formula & space group & system & method & remark & result & observed \\
\hline
Mg$_{3}$Pt$_{2}$In$_{2}$ & R$\bar{3}$m & - & PBEsol & - & cell volume per atom 18.9 Å³/atom & - \\
C$_{6}$HBr$_{2}$N$_{3}$O$_{6}$ & C2 & P = 1.5 GPa & HSE06+D3 & - & a-axis lattice constant 9.993 angstrom; b-axis lattice constant 7.892 angstrom; c 6.119 angstrom; density 2.602 g cm⁻³; mean nearest-neighbour distance 1.320 angstrom & C6HBr2N3O6 (C2): a = 10.404, b = 8.095, c = 6.319 Å (296.2 K, X-ray diffraction, on the paper's own axes) \\
ZrCu$_{4}$Mg & F$\bar{4}$3m & - & HSE12 & - & calculated band gap 0.00 eV & - \\
Hf2ZrN2 & R3m & - & LAK & - & calculated band gap 0.00 eV & - \\
CrFe$_{2}$S$_{4}$ & Cm & - & r2SCAN & doubtful: the cells may be in different spin or electronic states, so their differences needn't come from the stated change & near-Fermi-level density of states (DOS, window half-width ≈ 0.2 eV) 0.396 states/eV per atom & - \\
LiTaO$_{2}$ & P6$_{3}$/mmc & - & vdW-DF-C09 & - & c$_{33}$ 270.4 GPa; c$_{44}$ 84.73 GPa; ν$_{VRH}$ 0.209; longitudinal wave velocity of the polycrystalline aggregate 6.032 km s⁻¹; isotropic aggregate V$_{S}$ 3.657 km s⁻¹; θ$_{D}$^el 568.2 K & - \\
MgWN2 & P63/mmc & - & r2SCAN & - & orientationally averaged effective hole mass (harmonic average) 0.370 mₑ; arithmetic mean of the Voigt and Reuss shear moduli 214.2 GPa; E$_{Hill}$ 511.6 GPa; c$_{11}$ 623.6 GPa; c$_{12}$ 172.4 GPa & - \\
Nb$_{6}$FeSb$_{2}$ & P$\bar{6}$2m & - & HSE06 & - & calculated band gap 0.00 eV & - \\
Ta$_{2}$FeIr$_{2}$NiZn$_{2}$ & P$\bar{4}$m2 & - & LDA & - & near-Fermi-level density of states (DOS, window half-width ≈ 0.2 eV) 0.463 states/eV per atom & - \\
Sn$_{4}$Pb$_{2}$STe$_{5}$ & P3m1 & uniaxial [11$\bar{2}$0] strain of -3% & HSE06 & - & calculated lowest direct bandgap 0.592 eV & - \\
MgPd$_{4}$Pt$_{4}$ & I4/mmm & in the unit cell of MgPd$_{4}$Au$_{4}$ & r2SCAN & - & near-Fermi-level density of states (DOS, window half-width ≈ 0.2 eV) 1.212 states/eV per atom & - \\
Ti$_{4}$MnMoNi$_{2}$ & P4/mmm & - & r2SCAN & - & c$_{33}$ 307.4 GPa; c$_{44}$ 39.51 GPa; ν$_{VRH}$ 0.349; longitudinal wave velocity of the polycrystalline aggregate 6.095 km s⁻¹; isotropic aggregate V$_{S}$ 2.938 km s⁻¹; θ$_{D}$^el 409.2 K & - \\
post-aragonite SrCO$_{3}$ & Pmmn & - & PBEsol & doubtful & electron band mass 2.31 mₑ & - \\
Ni$_{8}$N & Fm$\bar{3}$m & uniaxial [001] strain of +1% & PBEsol & - & density 8.880 g cm⁻³; mean nearest-neighbour distance 1.983 angstrom; shortest N–X distance (X in the first shell) 1.830 angstrom; maximum first-shell N–neighbour separation r$_{max}$ 1.839 angstrom; mean strain normal to the load axis -0.370 % & - \\
Nb$_{2}$Fe$_{3}$ & I4/mmm & - & PBEsol & - & net spin moment 0.88 μ_B/atom & - \\
Nb3WAl2C2 & P3m1 & - & PET-OMat-S (machine-learned potential) & - & lowest zone-centre optic mode frequency (negative when imaginary) 70.71 1/cm & - \\
C$_{12}$H$_{20}$CoN$_{2}$O$_{12}$ & C2/m & P = 2 GPa & vdW-DF-C09 & - & maximum atom-resolved spin moment 2.643 Bohr magnetons & - \\
ordered Cs$_{0.5}$Rb$_{0.5}$H & P4/mmm & (110) in-plane biaxial strain of +2.4%, no out-of-plane cell relaxation & PBEsol & - & mean nearest-neighbour distance 3.154 angstrom; shortest Cs–X distance (X in the first shell) 3.209 angstrom; maximum first-shell Cs–neighbour separation r$_{max}$ 3.259 angstrom & - \\
Ti$_{6}$Ga$_{2}$C & Fm$\bar{3}$m & - & PET-OMat-S (machine-learned potential) & - & arithmetic mean of the Voigt and Reuss shear moduli 39.14 GPa; E$_{Hill}$ 106.5 GPa; c$_{11}$ 204.9 GPa; c$_{12}$ 61.02 GPa; c$_{13}$ 114.9 GPa; c$_{33}$ 155.1 GPa & - \\
VI$_{3}$ & C2/m & - & r2SCAN+D3(BJ) & - & net spin moment 0.50 μ_B/atom & VI3 (R-3): saturation moment per atom 0.3 μB (magnetization) \\
C$_{7}$H$_{11}$NO$_{5}$ & P$\bar{1}$ & uniaxial [010] strain of +1% & rVV10 & doubtful & electron band mass 7.43 mₑ & - \\
CrOF$_{2}$ & P4/mmm & - & PBEsol & not the ground state & net spin moment 0.50 μ_B/atom & - \\
BaV$_{4}$O$_{9}$ & Pmmn & - & CHGNet 0.3.0 (machine-learned potential) & without LO-TO splitting & highest optical phonon frequency at Γ 791 1/cm & - \\
Fe$_{2}$Al$_{3}$ & P$\bar{3}$m1 & in the unit cell of Fe$_{2}$Ga$_{3}$ & r2SCAN & - & near-Fermi-level density of states (DOS, window half-width ≈ 0.2 eV) 0.411 states/eV per atom; spin polarization ratio near the Fermi energy -42.88 %; maximum atom-resolved spin moment 2.350 Bohr magnetons & - \\
Kr & Fm-3m & at 1 GPa & GLLB-SC & - & electron band mass 0.48 mₑ & Kr (solid, Fm-3m) at ambient pressure: electron mass 0.5 m_e (from Wannier series of methyl iodide impurity, impurity absorption spectra) \\
Ta$_{6}$W$_{5}$Ru & Immm & - & HSE06 & - & calculated band gap 0.00 eV & - \\
Al$_{3}$B$_{4}$N$_{4}$P$_{3}$ & Imm2 & - & rev-vdW-DF2 & - & E$_{form}$ -0.44 eV/atom & - \\
MgLa2CrO6 & R-3 & -0.8% biaxial strain in the (0001) plane & MACE-MPA-0 (machine-learned potential) & - & cell volume per atom 12.0 Å³/atom & - \\
Mg$_{2}$Zn$_{2}$SeTe$_{3}$ & P$\bar{4}$m2 & - & evGW0@PBEsol & - & calculated band gap 2.79 eV & - \\
NaCl-type GaTe & - & uniaxial [110] strain of +0.5% & r2SCAN & - & near-Fermi-level density of states (DOS, window half-width ≈ 0.2 eV) 0.394 states/eV per atom; average Fermi velocity 11.43 10⁵ m/s; strain energy per atom 0.076 meV/atom; σ (uniaxial, tension positive) 0.262 GPa & - \\
Co$_{3}$Ni$_{3}$GeSi$_{5}$ & Pmm2 & under biaxial strain of -0.5% in the (001) plane & PBEsol & - & cell volume per atom 11.3 Å³/atom & - \\
MgZrTe$_{2}$ & P6$_{3}$/mmc & - & PBEsol & - & bulk modulus K 69 GPa & - \\